{"formula": "willemite-II Si3N4", "sg": "I-43d, cubic", "case": "-1.5% biaxial strain parallel to (001), zero out-of-plane strain", "xc": "PBE+D3", "theoretical band gap [eV]": 4.16, "experiment": "unstrained Si3N4 (amorphous): band gap 5.0 eV (stoichiometric)"}
{"formula": "Ruddlesden-Popper Ba2PbO4", "sg": "I4/mmm", "xc": "PET-OMAD-S (machine-learned potential)", "lowest optical phonon at the zone centre (negative if imaginary) [cm⁻¹]": 58.22}
{"formula": "MoSn2", "sg": "I4/mmm, tetragonal", "xc": "DFT-r2SCAN", "density of states at the Fermi level [states/eV per atom]": 0.095}
{"formula": "ordered W0.5Mo0.5Se0.5Te1.5", "sg": "P3m1, trigonal", "case": "biaxial ε∥ = -2.4%, (0001) plane", "xc": "rev-vdW-DF2", "theoretical smallest direct gap [eV]": 0.945}
{"formula": "WSeTe", "case": "ultrathin sheet, -2.4% in-plane biaxial strain", "xc": "DFT-PBEsol", "electron affinity [eV]": 3.49}
{"formula": "TaWN2", "sg": "Pmm2", "case": "+3% biaxial strain in the (010) plane", "xc": "vdW-DF2", "remark": "without LO-TO splitting", "top optical phonon [cm-1]": 512}
{"formula": "ZnGeN2", "sg": "R3m, rhombohedral", "case": "biaxial ε∥ = +0.8%, (0001) plane", "xc": "DFT-PBE", "volume [Å³/atom]": 12.3, "experiment": "unstrained ZnGeN2 (Pna21): volume 11.40 Å³/atom (diffraction)"}
{"formula": "Zr", "sg": "Fm-3m", "xc": "DFT-PBE", "density [g/cm³]": 6.519, "mean distance to the nearest neighbour [Å]": 3.203, "lattice constant a [Å]": 4.530, "shortest distance from Zr to another atom [Å]": 3.203, "experiment": "Zr (hexagonal, P63/mmc): density 6.51 g/cm³ (298 K)"}
{"formula": "Si", "sg": "I-43m", "case": "at 1 GPa", "xc": "DFT-PBE", "lattice constant a [Å]": 10.06, "density [g/cm³]": 2.107, "mean distance to the nearest neighbour [Å]": 2.347, "shortest distance from Si to its first shell of neighbours [Å]": 2.341, "longest distance from Si to its first shell of neighbours [Å]": 2.406, "change in volume [%]": -1.213, "experiment": "Si (phase not stated) at ambient pressure: density 2.33 g/cm³ (77 K)"}
{"formula": "C49 HfSi2", "sg": "Cmcm, orthorhombic", "xc": "DFT-r2SCAN", "lattice constant a [Å]": 3.659, "lattice constant b [Å]": 14.59, "lattice constant c [Å]": 3.640, "density [g/cm³]": 8.024, "mean distance to the nearest neighbour [Å]": 2.555, "shortest distance from Hf to another atom [Å]": 2.692, "experiment": "a = 3.672, b = 14.57, c = 3.641 Å (diffraction, on the paper's own axes), density 8.03 g/cm³ (orthorhombic, theoretical (X-ray) density)"}
{"formula": "Mo4Ag", "sg": "I4/mmm, tetragonal", "xc": "DFT-PBEsol", "volume [Å³/atom]": 15.8}
{"formula": "ordered InP0.625As0.375", "sg": "Pm, monoclinic", "xc": "GFN1-xTB (tight binding)", "bulk modulus [GPa]": 62}
{"formula": "Li2CdPb", "sg": "Fm-3m, cubic", "xc": "DFT (LDA)", "density of states within about 0.2 eV of the Fermi level [states/eV per atom]": 0.344, "mean Fermi velocity [10⁵ m/s]": 10.46}
{"formula": "BaCaNb2O6", "sg": "P4/mmm", "case": "-4.5% biaxial strain in the (001) plane", "xc": "PET-OMat-S (machine-learned potential)", "volume [Å³/atom]": 12.9}
{"formula": "Cd2HfTiO6", "sg": "R3", "xc": "DFT-PBE", "energy of formation [eV/atom]": -2.35}
{"formula": "CuSn3O4", "sg": "P4mm, tetragonal", "xc": "DFT-PBE", "density of states within about 0.2 eV of the Fermi level [states/eV per atom]": 0.205}
{"formula": "ordered Si2.5Ge0.5N4", "sg": "Pm, monoclinic", "case": "uniaxially strained by -2.4% along [010]", "xc": "DFT-PBEsol", "volume [Å³/atom]": 10.6}
{"formula": "AlB3N2P2", "sg": "Pmm2, orthorhombic", "xc": "rev-vdW-DF2", "mean electron mass [m_e]": 0.51}
{"formula": "NiCoAl2", "sg": "P4/mmm, tetragonal", "case": "using the RuCoAl2 cell parameters", "xc": "DFT-PBEsol", "mean distance to the nearest neighbour [Å]": 2.510, "mean distance from the Ni site to its 8 nearest neighbours [Å]": 2.535}
{"formula": "MgFeO2", "sg": "R-3m, rhombohedral", "case": "biaxial ε∥ = +0.8%, (0001) plane", "xc": "DFT-PBE", "density of states within about 0.2 eV of the Fermi level [states/eV per atom]": 0.446, "mean Fermi velocity [10⁵ m/s]": 2.045, "spin polarisation near the Fermi level [%]": -100, "largest spin moment on one atom [μB]": 3.555}
{"formula": "FeCoB2", "sg": "Pmn2_1, orthorhombic", "case": "uniaxially strained by -1.5% along [010]", "xc": "DFT-PBEsol", "lattice constant a [Å]": 3.005, "lattice constant b [Å]": 5.137, "lattice constant c [Å]": 3.938, "density [g/cm³]": 7.452, "mean distance to the nearest neighbour [Å]": 1.953, "shortest distance from Fe to its first shell of neighbours [Å]": 2.098}
{"formula": "VTaO4", "sg": "Cmmm", "case": "+1% biaxial strain in the (100) plane", "xc": "PET-OMat-S (machine-learned potential)", "volume [Å³/atom]": 11.7}
{"formula": "ordered W0.5Mo0.5N", "sg": "P3m1, trigonal", "case": "biaxial ε∥ = -0.8%, (0001) plane", "xc": "DFT-PBE", "density of states within about 0.2 eV of the Fermi level [states/eV per atom]": 0.351, "energy relative to the unstrained cell [meV/atom]": 3.446, "mean in-plane stress, positive in tension [GPa]": -6.146}
{"formula": "C15 CaPd2", "xc": "DFT-PBE", "density of states within about 0.2 eV of the Fermi level [states/eV per atom]": 0.567}